Calculated properties

## TiVC2 in R-3m
DFT (PBE) results
density of states within about 0.2 eV of the Fermi energy: 0.427 states/eV per atom
average Fermi velocity: 3.982 10⁵ m/s

## LiSn3O4 in Cmmm, orthorhombic, at a pressure of 20 GPa
DFT (PBE) results
density of states within about 0.2 eV of the Fermi energy: 0.257 states/eV per atom

## hcp Mg in P63/mmc, at 0.5 GPa
DFT (PBE) results
density of states within about 0.2 eV of the Fermi energy: 0.429 states/eV per atom
Drude plasma energy ħω_p averaged over directions: 7.763 eV
intraband plasma energy for polarisation parallel to the basal plane: 7.583 eV
ħω_p,c: 8.110 eV
(ρλ)_avg over directions: 9.400 10⁻¹⁶ Ω m²
ρλ perpendicular to the c-axis: 9.678 10⁻¹⁶ Ω m²

## SiGe in I-4m2, tetragonal
r2SCAN meta-GGA results
density of states within about 0.2 eV of the Fermi energy: 0.339 states/eV per atom
average Fermi velocity: 13.72 10⁵ m/s

## CuGaS2 in P4/mmm, tetragonal, +3% [001] uniaxial strain, lateral dimensions fixed
DFT (PBEsol) results
density of states within about 0.2 eV of the Fermi energy: 0.391 states/eV per atom
average Fermi velocity: 6.813 10⁵ m/s
E(ε) − E(0): 7.753 meV per atom
uniaxial stress (tension positive): 5.104 GPa

## AlCu in R-3m
DFT (PBE) results
density of states within about 0.2 eV of the Fermi energy: 0.309 states/eV per atom
average Fermi velocity: 9.868 10⁵ m/s

## La2Hg in P6_3/mmc, hexagonal, using the La2In cell parameters
r2SCAN meta-GGA results
density of states within about 0.2 eV of the Fermi energy: 1.297 states/eV per atom

## MnFeCoNi5 in P4/mmm, on the lattice of MnFePtNi5
DFT (PBEsol) results
remark: doubtful
density of states within about 0.2 eV of the Fermi energy: 2.057 states/eV per atom
spin polarization P close to the Fermi level: -11.14 %

## rock-salt HfC in Fm-3m, cubic, -3% [001] uniaxial strain
r2SCAN meta-GGA results
density of states within about 0.2 eV of the Fermi energy: 0.121 states/eV per atom
E(ε) − E(0): 18.57 meV per atom
uniaxial stress (tension positive): -16.77 GPa

## GeZnO2 in P4/nmm, tetragonal
rev-vdW-DF2 results
density of states within about 0.2 eV of the Fermi energy: 0.147 states/eV per atom

## CoNiAl2 in P4/mmm, tetragonal
LAK results
density of states within about 0.2 eV of the Fermi energy: 0.520 states/eV per atom
average Fermi velocity: 3.908 10⁵ m/s

## FeBr2 in P4_2/mnm, tetragonal
rev-vdW-DF2 results
remark: not the ground state
density of states within about 0.2 eV of the Fermi energy: 1.225 states/eV per atom
spin polarization P close to the Fermi level: -99.62 %
max. atomic spin moment ms: 3.459 μ_B
observed: FeBr2 (CdI2-type, P-3m1): ordered moment = 4.4 μB (for Fe)

## LaAlPb in I41md
r2SCAN meta-GGA results
density of states within about 0.2 eV of the Fermi energy: 0.346 states/eV per atom

## SbBAs2 in P-3m1, trigonal
rev-vdW-DF2 results
density of states within about 0.2 eV of the Fermi energy: 0.368 states/eV per atom

## B2 CuZr
LDA+SOC results
remark: doubtful: the average over energy may be far from the value at the Fermi level itself, and can even change the other way
density of states within about 0.2 eV of the Fermi energy: 1.355 states/eV per atom

## TiReTe4 in P-6m2, hexagonal, at a pressure of 4 GPa
DFT (PBE) results
density of states within about 0.2 eV of the Fermi energy: 0.786 states/eV per atom

## Ca2FeMoBi4 in P-4m2, tetragonal, at a pressure of 6 GPa
DFT (PBEsol) results
density of states within about 0.2 eV of the Fermi energy: 0.619 states/eV per atom
spin polarization P close to the Fermi level: -17.01 %
max. atomic spin moment ms: 2.320 μ_B

## Zr2Ag in I4/mmm, tetragonal
r2SCAN meta-GGA results
density of states within about 0.2 eV of the Fermi energy: 0.529 states/eV per atom
average Fermi velocity: 4.398 10⁵ m/s

## CoAgAl2 in P4/mmm, tetragonal
DFT (PBE) results
density of states within about 0.2 eV of the Fermi energy: 0.302 states/eV per atom
average Fermi velocity: 6.961 10⁵ m/s
spin polarization P close to the Fermi level: 13.67 %
max. atomic spin moment ms: 0.593 μ_B

## SnGe in P6_3mc, hexagonal, -1.2% [0001] uniaxial strain
DFT (PBEsol) results
density of states within about 0.2 eV of the Fermi energy: 0.041 states/eV per atom

## C49 TiSi2 in Cmcm, orthorhombic, -1% [010] uniaxial strain
DFT (PBEsol) results
density of states within about 0.2 eV of the Fermi energy: 0.274 states/eV per atom

## TaNbO4 in Cmmm, orthorhombic, at a pressure of 9 GPa
DFT (PBEsol) results
density of states within about 0.2 eV of the Fermi energy: 0.440 states/eV per atom

## La2AgZnSb4 in P-4m2, tetragonal, (001) biaxial strain, ε = -1%
RPBE results
density of states within about 0.2 eV of the Fermi energy: 0.209 states/eV per atom
E(ε) − E(0): 1.808 meV per atom
average in-plane stress (tensile positive): -1.065 GPa

## cubic SrRuO3
DFT (PBE) results
remark: not the ground state
density of states within about 0.2 eV of the Fermi energy: 0.408 states/eV per atom
spin polarization P close to the Fermi level: -9.09 %
total energy with respect to the Cmcm structure: -8.76 meV per atom

## TaSnSe4 in P-3m1, trigonal
PBE+D3(BJ) results
density of states within about 0.2 eV of the Fermi energy: 0.338 states/eV per atom

## Nb2VN3 in P-6m2, hexagonal
r2SCAN meta-GGA results
density of states within about 0.2 eV of the Fermi energy: 0.109 states/eV per atom

## Ga2AlAsSb2 in I-4m2
RPBE results
remark: doubtful: the k-mesh, or the interpolation on it, may be too coarse
density of states within about 0.2 eV of the Fermi energy: 0.390 states/eV per atom

## fluorite-type CoSi2, (001) biaxial strain, ε = +3%
r2SCAN meta-GGA results
density of states within about 0.2 eV of the Fermi energy: 0.338 states/eV per atom
average Fermi velocity: 7.531 10⁵ m/s

## rock-salt ZrC in Fm-3m
DFT (PBE) results
density of states within about 0.2 eV of the Fermi energy: 0.154 states/eV per atom
average Fermi velocity: 5.577 10⁵ m/s

## W2Nb in Fmmm, orthorhombic
MS2 results
density of states within about 0.2 eV of the Fermi energy: 0.449 states/eV per atom
average Fermi velocity: 7.955 10⁵ m/s

## Au6SnSb in Pmm2, orthorhombic, using the Cu6SnSb cell parameters
DFT-LDA results
density of states within about 0.2 eV of the Fermi energy: 0.226 states/eV per atom

## TiW2 in Fmmm, orthorhombic
revPBE results
density of states within about 0.2 eV of the Fermi energy: 0.976 states/eV per atom
average Fermi velocity: 4.596 10⁵ m/s